- HfTa2NbO8 in Imm2, (010) surface, 10.5 Å film: DFT-r2SCAN vacuum work function 3.28 eV
- Pb3Si5 in R3m, (11-20) surface, 10.7 Å film: DFT-PBE vacuum work function 4.45 eV
- TaN in P-62m, (10-10) surface, 12.1 Å film: DFT-PBE vacuum work function 4.38 eV [experiment: TaN (phase not stated): work function 4.3 eV (film, approximate, gate metal)]
- ZrTi4N5 in Immm, (001) surface, 22.7 Å film: DFT-PBEsol vacuum work function 3.05 eV
- Ba3Al2Si2, (010)-cut slab, about 10 Å thick, with Ca for the outermost Ba: DFT-r2SCAN vacuum work function 2.83 eV
- InTe, point defect Pb_In in a sheet, 25% Pb: DFT-PBEsol (remark: doubtful: the k-mesh, or the interpolation on it, may be too coarse) vacuum work function 4.50 eV
- HfCoNiSi2 in I-4m2, (100) surface, 5.5 Å film: RPBE vacuum work function 4.24 eV
- Rh(111) slab, 4.4 Å film: DFT-PBE vacuum work function 5.15 eV [experiment: work function 5.46 eV (single crystal, (111) face, recommended value from a review of measurements)]
- LiAg2Ga(110) slab in Fm-3m, 6.8 Å film: DFT-PBE vacuum work function 4.12 eV
- Ta3CN2(010) slab in Amm2, 13.7 Å film: DFT-PBEsol vacuum work function 4.46 eV
- RhCuAl4(100) slab in I422, 6.0 Å film: DFT-PBEsol vacuum work function 4.30 eV
- TaW2Si6 in C2/m, (100) surface, 15.8 Å film: r2SCAN+SOC vacuum work function 4.39 eV
- Mo3WSi8(010) slab in Immm, 11.7 Å film: r2SCAN+rVV10 vacuum work function 4.65 eV
- beta-MnB(001) slab, 4.1 Å film: DFT (LDA) (remark: doubtful) vacuum work function 4.94 eV
- CdGeSe3 in R3m, two-dimensional (2D) nanosheet, 1 layer: rVV10 (remark: doubtful) vacuum work function 6.32 eV
- AuCuSn2(010) slab in Imm2, 5.2 Å film: DFT-r2SCAN vacuum work function 4.49 eV
- 2H-TaS2, two-dimensional (2D) nanosheet, 5 layers: PBE+D3(BJ) vacuum work function 5.93 eV [experiment: TaS2 (P63/mmc): work function 5.6 eV]
- hcp Pt(11-20) slab in P63/mmc, 8.3 Å film: PW91 vacuum work function 5.31 eV [experiment: Pt (Fm-3m): work function 5.36 eV (approximate value)]
- Ta2NbC3(001) slab in Immm, 4.7 Å film: DFT-PBE vacuum work function 4.25 eV
- NbMo5 in Cmmm, (010) surface, 20.0 Å film: DFT-PBEsol vacuum work function 4.64 eV
- HfTaSi(010) slab in Ima2, 6.3 Å film: DFT-r2SCAN vacuum work function 3.50 eV
- NbH, (001) film, about 8 Å thick: revPBE vacuum work function 3.53 eV
- AgSb2AlSe5 in P3m1, two-dimensional (2D) nanosheet, 1 layer: optB88-vdW (remark: doubtful) vacuum work function 4.15 eV
- CoNi2Si6(100) slab in I4/mmm, 7.6 Å film: DFT-r2SCAN vacuum work function 5.00 eV